First-principles data

Q: What does LDA give for TiHfCaBaO6 (I-4) (at a pressure of 5 GPa)?
A: The change in volume is -2.550 %.

Q: What does MACE-MPA-0 (machine-learned potential) give for In2Al4Sb3As3 (Cm)?
A: The formation energy is -0.24 eV per atom.

Q: What does PET-OMat-S (machine-learned potential) give for Cr3Si-type OsMo3 (+2.4% biaxial strain in (001), no Poisson relaxation) (remark: without LO-TO splitting)?
A: The highest zone-center phonon frequency is 236 cm⁻¹.

Task: estimate the PBE result for SnTaMoSe6 (P3m1).
Answer: calculated band gap 0.00 eV

Task: estimate the PBE result for La4MgOS6 (P63mc) (on the lattice of La4MnOS6).
Answer: mean distance to the nearest neighbour 2.559 Å and mean distance from the Mg site to its 3 nearest neighbours 2.570 Å

Task: estimate the PBE result for VO2(B) (+1.6% equibiaxial strain in (001)).
Answer: longest distance from O to its first shell of neighbours 2.131 Å and strain normal to the (001) plane -1.552 %

Q: What does RPBE give for intermetallic Fe2PtNi (Pmmm)?
A: The calculated band gap is 0.00 eV.

Experimentally, SnSSe (alloy, P-3m1) has a band gap of 1.59 eV (nanostructure, diffuse reflectance).
Task: estimate the PBE+D3(BJ) result for SnSSe (P63mc).
Answer: calculated band gap 0.55 eV

Task: estimate the PBEsol result for the indium gold sulfide InAuS3 (Cc) (-0.75% equibiaxial strain in (001)).
Answer: mean electron effective mass 0.69 electron masses

Task: estimate the LAK result for BiAlO3 (Imma) (remark: doubtful: it includes the strain energy of another functional's geometry).
Answer: formation energy -2.25 eV per atom

Q: What does PBEsol give for MgGeZnO3 (P3m1) (cell parameters taken from MgCdZnO3)?
A: The lowest optical phonon at the zone centre (negative if imaginary) is -27.58 cm⁻¹.

Task: estimate the r2SCAN result for Cd6S5Se (P3m1) (remark: doubtful: it includes the strain energy of another functional's geometry).
Answer: formation energy -0.78 eV per atom

Q: What does PBEsol give for intermetallic PtIr (R-3m)?
A: The volume is 14.5 Å³ per atom.

Task: estimate the r2SCAN result for the scandium nickel oxide ScNi2O4 (P-1).
Answer: net magnetic moment 0.14 μB per atom

Task: estimate the r2SCAN result for In2GaAlAs4 (Pmm2).
Answer: calculated band gap 0.46 eV

Q: What does rev-vdW-DF2 give for ordered Cd0.5Zn0.5S (P-3m1)?
A: The calculated band gap is 1.23 eV.

Task: estimate the PBEsol result for Ga2AlP3 (Cmc21) (Cmc21 order with 56% unlike pairs).
Answer: energy relative to the Cmc21 order with 44% unlike pairs 0.759 meV/atom

Q: What does PET-OMat-S (machine-learned potential) give for Zr2NbWC4 (C2/m) (-1.2% uniaxial strain along [100])?
A: The energy relative to the unstrained cell is 2.018 meV/atom and the uniaxial stress, positive in tension is -4.513 GPa.

Task: estimate the MACE-MPA-0 (machine-learned potential) result for GeSi13 (Cm).
Answer: formation energy 0.00 eV per atom

Q: What does rVV10 give for Sn2C5Si (R3m)?
A: The calculated band gap is 0.00 eV.

Q: What does HSEsol give for Mn4Na4PAs3 (Pmm2) (FM state)?
A: The largest spin moment on one atom is 3.690 μB.

Q: What does RPBE give for Li2HfTa (Pmm2)?
A: The density of states within about 0.2 eV of the Fermi level is 0.611 states/eV per atom and the mean Fermi velocity is 4.581 10⁵ m/s.

Q: What does PBEsol give for SnBaNCl (R3m)?
A: The calculated smallest direct gap is 1.604 eV.

Q: What does PBEsol give for ordered Mg0.5Zn0.5Te (P3m1) (+0.8% equibiaxial strain in (0001)) (remark: doubtful)?
A: The mean electronic relative permittivity is 7.245.

Q: What does PBEsol give for Pb2TiHfO6 (P4/mmm)?
A: The calculated smallest direct gap is 1.614 eV.

Task: estimate the PBE result for GaInPAs (R3m) (+1.5% axial strain in the [11-20] direction).
Answer: lattice constant c 20.23 Å, density 4.768 g/cm³, mean distance to the nearest neighbour 2.461 Å, shortest distance from In to its first shell of neighbours 2.557 Å, longest distance from In to its first shell of neighbours 2.673 Å and mean transverse strain -0.363 %

Task: estimate the MACE-MPA-0 (machine-learned potential) result for intermetallic Co2AgCu3 (Pm).
Answer: shear modulus (Hill average) 49.49 GPa, Young's modulus (Hill average) 132.3 GPa, Poisson's ratio (Hill average) 0.336, longitudinal speed of sound in a polycrystal 4.701 km/s, transverse speed of sound in a polycrystal 2.334 km/s and elastic Debye temperature 334.4 K

Q: What does MACE-MPA-0 (machine-learned potential) give for TaSbO5 (P2/m) (+0.8% equibiaxial strain in (001))?
A: The energy relative to the unstrained cell is 2.200 meV/atom and the mean in-plane stress, positive in tension is 3.058 GPa.

Task: estimate the PET-MAD-S 1.6 (machine-learned potential) result for ZnMgSSe (R3m).
Answer: volume 22.8 Å³ per atom

Q: What does r2SCAN give for TiSiC2 (P3m1) (remark: doubtful)?
A: The mean electron effective mass is 0.95 electron masses.

Measurements on FeCo2Ga (Fm-3m) find a saturation moment per atom of 1.292 μB.
Task: estimate the r2SCAN result for intermetallic FeCo2Ga (Cmmm).
Answer: net magnetic moment 1.32 μB per atom

Q: What does PBE give for the hafnium nickel antimonide Hf5NiSb3 (P63/mcm)?
A: The largest spin moment on one atom is 0.000 μB.